Calculated properties

When TlInP2Se6 in P-1 is calculated with r2SCAN0, the theoretical band gap is 3.26 eV.
Experimentally, Hg3AsS4Br (P63mc) has an optical gap of 2.43 eV (taken as an indirect gap, at room temperature, from a Tauc plot of absorption, on a single crystal). When Hg3AsS4Br in P63mc is calculated with B3LYP (remark: it relaxed far from the starting structure), the theoretical band gap is 2.79 eV.
When tolbachite (CuCl2) is calculated with SCAN, the theoretical band gap is 1.39 eV.
In experiments on NiWO4 (P2/c), the band gap is 3.0 eV (monoclinic wolframite, powder, 300 K, optical absorption). We ran PBEsol with ACBN0's U's on monoclinic NiWO4 (structure from r2SCAN with a Hubbard U correction) and found that its theoretical band gap is 2.65 eV.
We ran QSGW with the vertex on RuIn3 in P4_2/mnm (at the r²SCAN equilibrium geometry) and found that its theoretical band gap is 0.30 eV.
In experiments on BaSnS2 (P21/c), the band gap is 2.4 eV (monoclinic). When BaSnS2 in P2_1/c is calculated with hybrid DFT (HSE06), the theoretical band gap is 2.23 eV.
We ran hybrid DFT (HSE06) on Ba3ZnSb2O9 in P63/mmc and found that its theoretical band gap is 4.21 eV.
Measurements on SrGa2S4 (Fddd) find a band gap of 3.93 eV (orthorhombic layered, powder, UV-vis-NIR diffuse reflectance). We ran r2SCANh on SrGa2S4 in Fddd and found that its theoretical band gap is 3.93 eV.
As measured, Cs2ZnGe3Te8 (P212121) has a band gap of 1.07 eV (orthorhombic). When Cs2ZnGe3Te8 in P2_12_12_1 (using the r2SCAN-rVV10 relaxed structure) is calculated with HSE06 with spin-orbit coupling, the theoretical band gap is 1.01 eV.
In the lab, Ba2InSbSe5 (Cmc21) shows a band gap of 1.92 eV (powder). When Ba2InSbSe5 in Cmc21 is calculated with HSE06, corrected for spin-orbit coupling, the theoretical band gap is 1.48 eV.
When green phase BaHo2CuO5 is calculated with r2SCAN+D3 (remark: 4f levels left out), the theoretical band gap is 1.59 eV.
In experiments on LaCuOTe (P4/nmm), the band gap is 2.29 eV (powder, 293 K, diffuse reflectance). When LaCuOTe in P4/nmm (at the r²SCAN equilibrium geometry) is calculated with LC-ωPBE, the theoretical band gap is 6.51 eV.